| Crystal | Symmetry | experimental value | Functional | Mean atomic volume [Å^3/atom] |
|---|---|---|---|---|
| L12 Ag3Au | Pm-3m | - | r2SCAN | 17.3 |
| Ga6P2As3Sb | Cm | - | r2SCAN | 22.8 |
| Sb2SeTe2 | R-3m | - | SevenNet-0+D3(BJ) (machine-learned potential) | 29.6 |
| Pb2ZrTiO6 | P4mm | - | PBEsol | 13.4 |
| NbWS2Se2 | Cm | - | optB88-vdW | 20.6 |
| In4Bi3P | I4mm | - | PBEsol | 27.6 |
| Pb2Ti2O5S | Amm2 | - | PBE | 16.0 |
| cadmium metasilicate | Cm | CdSiO3 (P21/c): volume 12.62 Å³/atom (293 K, diffraction) | PBE | 11.7 |
| MgHg2ZnTe4 | I-4 | - | LDA | 31.5 |
| Li3Al2GaS6 | C2 | - | MACE-MPA-0+D3(BJ) (machine-learned potential) | 19.1 |
| rocksalt zirconium(III) nitride | - | volume 11.99 Å³/atom (diffraction) | PET-OMat-S (machine-learned potential) | 12.1 |
| ordered Sn0.5Ge0.5O2 | P21/c | - | MACE-MPA-0 (machine-learned potential) | 10.2 |
| germanium | - | volume 22.64 Å³/atom (298 K, diffraction) | PBEsol | 23.0 |
| TlF3 | R-3c | TlF3 (Pnma): volume 12.40 Å³/atom (diffraction) | MACE-MPA-0 (machine-learned potential) | 17.5 |
| B2 PdAl | Pm-3m | - | MEAM (force field) | 13.2 |
| LiCoO2 | P63mc | LiCoO2 (R-3m): volume 8.04 Å³/atom (298 K, diffraction) | PET-OMAD-S (machine-learned potential) | 8.0 |